BaAu3Si [I4mm], neutral C interstitial, 25-atom cell by DFT-PBEsol → electronic density of states near the Fermi level (within about 0.4 eV) 0.413 states/eV per atom
Al5NP3As [#44], (100)-oriented surface, film 7.5 angstroms in thickness by DFT-HSE06 → calculated electronic band gap 1.7 eV
TaCo2Ga [Fm-3m], (110) surface, 4.2 Å film by DFT-PBEsol → electron work function 4.5 eV
Ti-V-Fe-Co compound TiVFeCo [#216] by SevenNet-0 (machine-learned potential) (remark: without LO-TO splitting) → highest optical phonon frequency at Γ 207 cm⁻¹
InGa2PAs2 [#8], neutral phosphorus on the arsenic site (next to 3 Ga and 1 In), supercell size: 36 atoms, reference: pure elements by DFT-PBEsol → ΔEf -0.1 eV
hafnium nickel germanide (HfNi3Ge2) [#194], neutral germanium on the nickel site (11-fold site), supercell size: 36 atoms, reference: pure elements by DFT-PBEsol → ΔEf 1.7 eV
lead monoselenide [#194], (10-10)-oriented surface, film 10.9 angstroms in thickness by PET-OMAD-S (machine-learned potential) → surface energy per unit area 0.4 J m⁻²
MgPb4S4Se [#44], (100)-oriented surface, film 8.1 angstroms in thickness by DFT-PBEsol → calculated smallest valence-to-conduction band gap at the same k-point 1.432 eV
Au-Cu compound Au3Cu [#194] by DFT-r2SCAN → volume per atom 16 Å^3/atom [observed: Au3Cu (Pm-3m): volume 15.76 Å³/atom (diffraction)]
Sc-Ni-Al compound ScNi2Al2 [#129] by SevenNet-0 (machine-learned potential) → wavenumber of the lowest-lying optical phonon at the Brillouin zone centre (negative if imaginary) 60.20 cm⁻¹
Mg-Zn compound MgZn4 [#12], substitutional indium impurity at the zinc site (site 1 of 2), substitution level 1/24 by DFT (LDA) (remark: doubtful) → electronic density of states near the Fermi level (within about 0.4 eV) 0.296 states/eV per atom
cuprous hexafluoroantimonate [#163] by mBEEF → electronic density of states near the Fermi level (within about 0.4 eV) 0.524 states/eV per atom
tantalum cobalt germanide (TaCoGe) [#216], substitutional iridium impurity at the cobalt site, substitution level 1/8 by DFT-r2SCAN → ΔE_sub -0.3 eV
Ta-Nb-W compound Ta5NbW6 [#71], (001)-oriented surface, film 6.8 angstroms in thickness by DFT-r2SCAN → electronic density of states near the Fermi level (within about 0.2 eV) 0.885 states/eV per atom
strontium platinum arsenide (SrPt4As6) [#15], substitutional silicon impurity at the arsenic site (site 2 of 3), substitution level 1/24 by PET-OMat-S+D3(BJ) (machine-learned potential) → ΔE_sub 0.3 eV
Sr-Pt-Al compound SrPtAl2 [#166] by MACE-MPA-0 (machine-learned potential) → bulk modulus K 71 GPa
Sr2MnO3Cl [P4/nmm], (100) surface, 7.7 Å film by DFT-r2SCAN → surface energy per unit area 0.8 J m⁻²
hafnium nickel germanide (Hf3NiGe2) [#62], (100)-oriented surface, film 10.6 angstroms in thickness by DFT-HSE06 → electronic density of states near the Fermi level (within about 0.2 eV) 0.375 states/eV per atom
V4ZnGeC2 [#187], substitutional sulfur impurity at the carbon site, substitution level 1/8 by DFT-PBEsol → electronic density of states near the Fermi level (within about 0.4 eV) 0.655 states/eV per atom
beryllium silver tin sulfide (BeAg2SnS4) [#82], (100)-oriented surface, film 5.6 angstroms in thickness by DFT-HSE06 → surface energy per unit area 0.6 J m⁻²
strontium gold phosphide (SrAuP) [#187], (11-20)-oriented surface, film 4.3 angstroms in thickness by DFT-r2SCAN → ionization potential 3.4 eV
uranium(V,VI) oxide [#162] by DFT-r2SCAN → max. atomic spin moment ms 1.186 μB
ruthenium copper oxide (Ru2CuO6) [#136], neutral hydrogen interstitial defect, supercell size: 36 atoms, reference: pure elements by DFT-PBEsol → ΔEf -0.9 eV
Pd7InSb2As2 [#12], (100)-oriented surface, film 8.1 angstroms in thickness by DFT-HSE06 (remark: doubtful: it includes the strain energy of another functional's geometry) → surface energy per unit area 0.9 J m⁻²
Bi5SbS4Te5 [Cm], Ge substituting for Bi (site 2 of 5), 10% Ge by DFT (LDA) → calculated energy gap between occupied and unoccupied states 0.000 eV
Sr6N2OF3 [#12], (010)-oriented surface, film 11.1 angstroms in thickness by SevenNet-0 (machine-learned potential) → surface energy per unit area 0.6 J m⁻²
Hf2FeIr2CuGa2 [#115], neutral gallium on the copper site, simulation box of 32 atoms by DFT-r2SCAN → average outward displacement of the defect's nearest neighbors 0.047 Å, displacement d_max of the most displaced host atom 0.058 Å
Mg4Pd2Ag3 [P-3m1], (10-10) surface, 15.6 Å film by AM05 (remark: doubtful: it includes the strain energy of another functional's geometry) → surface energy per unit area 1.4 J m⁻²
mercury tin selenide (HgSnSe) [#67] by TM → electronic density of states near the Fermi level (within about 0.4 eV) 0.172 states/eV per atom
Mg2CdZnO4 [P3m1], (11-20) surface, 6.7 Å film by DFT-PBEsol → surface energy per unit area 1.1 J m⁻²
Sr-In-Ga compound Sr4In2Ga [#166] by DFT-PBEsol → bulk modulus K 25 GPa
lanthanum bismuth selenide (La3BiSe2) [#164], (10-10)-oriented surface, film 3.8 angstroms in thickness by DFT-PBEsol → surface energy per unit area 1.0 J m⁻²